Simulation summary

formula, space group, system, experimental value, functional, remark, result
olivine lithium iron phosphate, -, -, "ordered moment = 3.93 μB (olivine, single crystal, for Fe, 10 K, single-crystal neutron diffraction)", optB88-vdW, -, Fe spin moment 3.29 μB
cubic Laves phase cerium dialuminide, -, -, "a = 8.06 Å (C15 (Cu2Mg type), diffraction)", revPBE, -, a-axis length 8.009 Å
Li2MoO3(TeO3), P21/c, -, -, DFT-PBE, -, enthalpy of formation -1.81 eV per atom
CsCl-type RuTi, -, -, a = 3.06 Å (CsCl type), PBE0, -, a-axis length 3.056 Å
PbBrF (lead fluorobromide), No. 129, -, -, "AM05, Reuss's bound, as under hydrostatic pressure", -, K_0 11 GPa
scheelite-type potassium periodate, -, -, -, DFT-HSE06, -, calculated min. direct gap 4.61 eV
orthorhombic dinickel silicide, -, -, Young's modulus = 160.88 GPa, vdW-DF-cx, -, isotropic shear modulus 66.9 GPa; polycrystalline Young's modulus E 181 GPa; orientation-averaged Poisson's ratio 0.356; stiffness matrix element C11 251 GPa; stiffness matrix element C12 158 GPa; stiffness matrix element C13 154 GPa
TlSe-type thallium indium ditelluride, -, -, -, r2SCAN0, -, enthalpy of formation -0.57 eV per atom
FeI2, P-3m1, -, ordered moment = 3.7 μB (for Fe), HSE06+D3, D3 may have made this false, Fe spin moment 3.63 μB
RbBi2, Fd-3m, -, -, DFT-HSE06, -, mean atomic volume 37.3 Å³ per atom
tiemannite (mercury selenide), -, -, "formation enthalpy = -46 kJ/mol, or -0.24 eV/atom (298 K, thermochemical tables)", DFT-HSE06, -, enthalpy of formation -0.32 eV per atom
SrLiBO3, No. 14, -, -, PBE0, -, calculated min. direct gap 7.17 eV
barium thorium selenide Ba3ThSe7, No. 44, -, -, optB88-vdW, -, mean atomic volume 31.8 Å³ per atom
chalcopyrite CuTlSe2, -, -, "formation enthalpy = -97.91 kJ/mol (298 K, EMF)", DFT-r2SCAN, -, enthalpy of formation -0.30 eV per atom
zinc-blende InP, F-43m, -, "longitudinal speed of sound = 5.16 km/s, transverse speed of sound = 3.1 km/s, Debye temperature = 321 K", DFT-PBEsol, -, longitudinal velocity of sound 4.80 km s⁻¹; shear wave velocity 2.60 km s⁻¹; Debye characteristic temperature 291 K
NdVO4 (neodymium vanadate), No. 141, -, -, HSEsol, the highest polar mode's, TO phonon frequency at Γ 836 cm⁻¹
AlTi2C MAX phase, No. 194, -, "shear modulus = 118 GPa (polycrystal, ultrasonic speeds of sound), Young's modulus = 277 GPa (MAX phase), Poisson's ratio = 0.19", r2SCANh, -, isotropic shear modulus 128 GPa; polycrystalline Young's modulus E 299 GPa; orientation-averaged Poisson's ratio 0.171; stiffness matrix element C11 336 GPa; stiffness matrix element C12 71.8 GPa; stiffness matrix element C13 61.2 GPa
HoVO4, I41/amd, -, C11 = 246.4 GPa, HSEsol, -, isotropic shear modulus 58.0 GPa; polycrystalline Young's modulus E 155 GPa; orientation-averaged Poisson's ratio 0.333; stiffness matrix element C11 280 GPa; stiffness matrix element C12 54.7 GPa; stiffness matrix element C13 95.8 GPa
rutile MgF2, P42/mnm, -, "C33 = 201 GPa (single crystal), C44 = 56.5 GPa (single crystal), C66 = 97.8 GPa (single crystal, 298 K, ultrasonic pulse)", revPBE+D3, -, stiffness matrix element C33 186 GPa; stiffness matrix element C44 51.6 GPa; stiffness matrix element C66 92.7 GPa
K2Mg(CO3)2 (potassium magnesium carbonate), No. 166, -, "bulk modulus = 57 GPa (single crystal, synchrotron single-crystal XRD in a diamond-anvil cell)", SCAN, -, K_0 69 GPa
perovskite potassium magnesium fluoride, -, -, a = 3.97 Å (cubic perovskite), HSEsol, -, a-axis length 3.958 Å
alpha-beryllium chloride, No. 72, -, "a = 5.285, b = 9.807, c = 5.227 Å (diffraction, on the paper's own axes)", rev-vdW-DF2, -, a-axis length 5.164 Å; lattice parameter b 9.735 Å; c 5.224 Å
beta-cadmium tellurite, -, -, "a = 7.458, b = 14.522, c = 11.046 Å (293 K, diffraction, on the paper's own axes)", vdW-DF-cx, -, a-axis length 7.365 Å; lattice parameter b 14.457 Å; c 11.035 Å
NbI5, P-1, -, -, MS2, -, calculated min. direct gap 1.15 eV
beta-SnAg8Se6, -, -, volume = 22.80 Å³/atom (diffraction), PBE+D3, it relaxed far from the starting structure, mean atomic volume 22.3 Å³ per atom
cesium copper iodide CsCu2I3, No. 63, -, "a = 10.505, b = 13.147, c = 6.072 Å (diffraction, on the paper's own axes)", DFT-HSE06, -, a-axis length 11.169 Å; lattice parameter b 14.114 Å; c 5.797 Å
tetragonal scheelite bismuth vanadate, -, -, "a = 5.147, c = 11.722 Å (tetragonal scheelite type)", vdW-DF-cx, -, a-axis length 5.118 Å; c 11.609 Å
Ga2Na2GeS6, No. 43, -, "a = 12.405, b = 22.73, c = 7.274 Å (293 K, diffraction, on the paper's own axes)", LAK, -, a-axis length 12.673 Å; lattice parameter b 22.966 Å; c 7.271 Å
cubic cadmium fluoride, -, -, "formation enthalpy = -700.4 kJ/mol (298 K, fluorine bomb calorimetry)", vdW-DF2, -, enthalpy of formation -2.41 eV per atom
1T-platinum disulfide, -, using the r2SCAN-rVV10 relaxed structure, band gap = 0.95 eV (layer-type structure), r2SCANh, -, calculated E_gap 1.25 eV
CdCl2 (cadmium chloride), No. 166, -, volume = 24.94 Å³/atom (diffraction), PBE+D3, -, mean atomic volume 25.1 Å³ per atom
C15 ZrCo2, Fd-3m, -, "formation enthalpy = -107 kJ/mol (298 K, direct synthesis calorimetry)", revTPSS, -, enthalpy of formation -0.32 eV per atom